Simulation summary

- HfTi2N3 (P4/nmm, tetragonal), sulfur incorporated on the nitrogen sublattice (S_N) (next to 6 Ti), 1 of 24 replaced: r²SCAN+rVV10 electronic DOS in a window of about ±0.4 eV centered on the Fermi energy 0.379 states/eV per atom
- CoNi5Cu4 (P4/mmm): EAM (force field) elastic constant C44 107.8 GPa, VRH Poisson's ratio 0.289, polycrystalline longitudinal sound velocity 5.296 km s⁻¹, polycrystalline shear wave velocity 2.887 km s⁻¹, Debye temperature from elastic wave velocities 427.5 K
- TaV5W6 (Immm, orthorhombic), (001) surface plane, 19.6 Å thin film: r²SCAN electronic DOS in a window of about ±0.2 eV centered on the Fermi energy 0.847 states/eV per atom
- TiNb (P4/nmm, tetragonal), (001) surface plane, 12.8 Å thin film: GGA-PBEsol electron work function 3.45 eV
- CaPdNiP2 (I-4m2, tetragonal), (100) surface plane, 4.0 Å thin film: LDA electronic DOS in a window of about ±0.2 eV centered on the Fermi energy 0.315 states/eV per atom
- TaW2SnS8 (Cm, monoclinic), free-standing 2D crystal, 2-layer: HSE06+D3(BJ) electron work function 6.08 eV
- Ca2CuO3 (Immm, orthorhombic), (100) surface plane, 9.7 Å thin film: r²SCAN electron work function 3.10 eV
- dhcp FeH (P63/mmc, hexagonal), (11-20) surface plane, 5.2 Å thin film: HISS calculated electronic band gap 0.00 eV
- FeSi-type PtAl: r²SCAN a-axis lattice constant 4.879 Å; vs expt.: a = 4.866 Å (FeSi type)
- VWGeSi3 (P4mm), (110) surface, 11.3 Å film: LDA electronic DOS in a window of about ±0.2 eV centered on the Fermi energy 0.650 states/eV per atom
- Bi2Sb2STe5 (P2/m, monoclinic), free-standing 2D crystal, number of layers: 1: sX-LDA electron affinity (EA) 4.74 eV
- CaYSeS (R3m, rhombohedral), neutral vacancy on the selenium sublattice (V_Se), pure-element reservoirs, 28-atom supercell: GGA-PBEsol energy of formation 4.28 eV
- Pd2CuAl3 (P-3m1): OFR2 (remark: doubtful: it includes the strain energy of another functional's geometry) ΔHf -0.66 eV atom⁻¹
- MgZr2As2 (P4/mbm, tetragonal): PET-OMAD-S (machine-learned potential) lowest Γ-point phonon frequency excluding acoustic modes (imaginary reported as negative) 97.73 cm⁻¹
- KNa7O4 (P3m1, trigonal): B3PW91 formation energy referenced to the P-3m1 phases of Na2O and K2O -1.552 meV atom⁻¹
- HfZr3CN3 (P4mm, tetragonal): PET-OMat-S (machine-learned potential) lowest Γ-point phonon frequency excluding acoustic modes (imaginary reported as negative) 119.4 cm⁻¹
- AlZrTaO6 (P42nm, tetragonal), (100) surface plane, 7.0 Å thin film: HSE avg. NN distance rNN 1.887 Å, separation of the film's two opposite outermost atomic planes 6.812 Å, shortest interatomic distance d_min 1.800 Å
- Zr3O (P6322), F substituting for O, 1 in 6: vdW-DF2 electronic DOS in a window of about ±0.4 eV centered on the Fermi energy 0.746 states/eV per atom
- Nb3Rh (Pm-3n), Li substituting for Nb, 1 in 24: GGA-PBEsol substitutional energy 1.25 eV
- PbSnO3 (R-3c, rhombohedral), indium incorporated on the tin sublattice (In_Sn), 1 of 6 replaced: DD-RSH-CAM calculated largest eigenvalue gap in the neighborhood of the Fermi level 2.287 eV, calculated gap between the highest occupied and lowest unoccupied levels 0.480 eV, total magnetization of the cell 1 μ_B, maximum local spin moment 0.140 μ_B; vs expt.: undoped PbSnO3 (Fd-3m): band gap 2.8 eV (powder, UV-vis diffuse reflectance)
- SrPd2AsP3 (Imm2, orthorhombic): r²SCAN bulk elastic modulus 93 GPa
- Ti2VSn, film, in (110) orientation,, thickness t ≈ 12 Å (ordered-cell indices): LDA electronic DOS in a window of about ±0.2 eV centered on the Fermi energy 1.163 states/eV per atom
- L12 TaCo3, antimony incorporated on the tantalum sublattice (Sb_Ta), 12.5% Sb doping: r²SCAN electronic DOS in a window of about ±0.4 eV centered on the Fermi energy 0.843 states/eV per atom
- Ca2MnI6 (P-31m, trigonal), free-standing 2D crystal, 2-layer: LDA ionization potential 6.00 eV